First-principles data

PBE+D3(BJ) run on titanium tetrachloride in No. 13 finished: static k value = 7.1
SevenNet-l3i5 (machine-learned potential) run on CsLaO7Sb2 in No. 123 finished: E_f = -1.94 eV per atom
PW91 run on Cu5Ni4Sn3 in No. 156 (remark: doubtful: it includes the strain energy of another functional's geometry) finished: E_f = -0.02 eV per atom
PET-OMat-S (machine-learned potential) run on HfNbC2 in P4/mmm, +4.5% biaxial strain in the (001) plane, other dimensions held finished: min. optical phonon freq. at Γ (imag. as negative) = 155.7 cm-1
HSE06@PBE run on AgBaGeLiSe4 in No. 82, +3% strain applied along the [001] axis finished: theoretical VBM–CBM gap = 1.57 eV
r2SCAN run on LaBiAl2O6 in P4/nbm finished: average electron effective mass = 0.58 m_e
rev-vdW-DF2 run on HfO2 in P42/nmc, +4.5% biaxial strain in the (001) plane (remark: doubtful) finished: hole effective mass (harmonic mean over directions) = 1.263 m_e
PBEsol run on ordered Sn0.5Ge0.5 in No. 6 finished: lattice constant a = 7.495 Å, cell length b = 4.323 Å, c lattice constant = 10.55 Å, density = 5.574 g/cm3, mean NN distance = 2.606 Å, β angle of the conventional unit cell = 90.08 deg
LDA run on HSeY in No. 187, +1.5% biaxial strain parallel to (0001), zero out-of-plane strain finished: average electron effective mass = 0.27 m_e
r2SCAN run on InAl4 in I4/mmm finished: D(E) averaged from about 0.2 eV below to about 0.2 eV above EF = 0.400 states/eV per atom
PBEsol run on orthorhombic indium vanadate finished: volume = 13.6 Å³ per atom [observed: volume 13.53 Å³/atom (diffraction)]
PBEsol run on Hf3P2S3 in No. 189, +3.6% strain along [11-20], no Poisson relaxation finished: D(E) averaged from about 0.2 eV below to about 0.2 eV above EF = 0.136 states/eV per atom, tension-positive uniaxial stress = 8.124 GPa
PBE run on ordered AgTa0.5Nb0.5O3 in No. 123, fixed K2TaNbO6 cell finished: theoretical VBM–CBM gap = 1.64 eV
PBEsol run on La2MoO6 in No. 162 finished: Debye temperature from elastic constants = 361.5 K
PBE+D3 run on SiSe2 in Ibam finished: average electron effective mass = 0.72 m_e
MACE-MPA-0 (machine-learned potential) run on B3N2P in No. 44, applied [001]–[100] shear of +4.5% finished: E(ε) − E(0) = 7.048 meV atom⁻¹, shear stress = 6.315 GPa
PBEsol+U run on O3-lithium cobalt oxide finished: theoretical VBM–CBM gap = 2.42 eV
r²SCAN+D3(BJ) run on As2Ga6P3Sb in No. 1 finished: theoretical minimum direct band gap = 0.767 eV
PBEsol run on titanium monosilicide in No. 194 finished: theoretical VBM–CBM gap = 0.00 eV [observed: TiSi (Pnma): band gap 0 eV (metallic, no gap)]
PBE run on tin disulfide in No. 227, +0.75% biaxial strain parallel to (001) finished: E(ε) − E(0) = 0.480 meV atom⁻¹, average in-plane stress (tensile positive) = 0.457 GPa
LDA run on CdCl4Ni in No. 12 finished: E_f = -1.08 eV per atom
PBE run on MgPb2Zn3S6 in P4/mmm, on the lattice of MgPb2Sn3S6 finished: theoretical VBM–CBM gap = 0.00 eV
r2SCAN run on BiCu2Sn in No. 187 (remark: doubtful) finished: mean Fermi velocity ⟨vF⟩ = 8.960 10⁵ m/s
PBE run on Fe3NiPdPt in No. 38, +1.6% strain applied along the [100] axis finished: D(E) averaged from about 0.4 eV below to about 0.4 eV above EF = 0.809 states/eV per atom, near-EF spin polarization = -54.96 %, largest local magnetic moment (spin contribution) = 2.932 μB, E(ε) − E(0) = 2.391 meV atom⁻¹, tension-positive uniaxial stress = 3.804 GPa
LDA run on magnesium sulfide in No. 186, +3% biaxial strain parallel to (0001), zero out-of-plane strain finished: theoretical VBM–CBM gap = 2.64 eV
LDA run on In4P3As in Pmm2 finished: hole effective mass (harmonic mean over directions) = 0.069 m_e
vdW-DF run on Au5Ca in No. 216, -2% biaxial strain parallel to (111) finished: D(E) averaged from about 0.2 eV below to about 0.2 eV above EF = 0.319 states/eV per atom
PET-OMAD-S (machine-learned potential) run on InS, sheet finished: mean in-plane stiffness (2D Young's modulus) = 24.50 N/m
LDA run on Ga2S2Te in No. 109 finished: theoretical VBM–CBM gap = 1.96 eV
PET-MAD-S 1.6 (machine-learned potential) run on GeSiTaZr in No. 6 finished: B0 = 154 GPa
PBE+D3(BJ) run on ordered Ta0.5Nb0.5WS2Se2 in No. 187, -1.6% biaxial strain parallel to (0001) (remark: without LO-TO splitting) finished: highest-frequency Γ mode without LO–TO splitting = 416 cm-1
PBEsol run on Co3NiSi8 in No. 221, at 8 GPa finished: volume = 12.2 Å³ per atom